Calculated properties

Task: estimate the HISS result for the (001) facet of scheelite LuPO4 (slab thickness = 5.5 Å).
Answer: calculated bandgap energy 7.37 eV
Experimentally, bulk LuPO4 (I41/amd) has an optical gap of 8.6 eV (host exciton creation energy).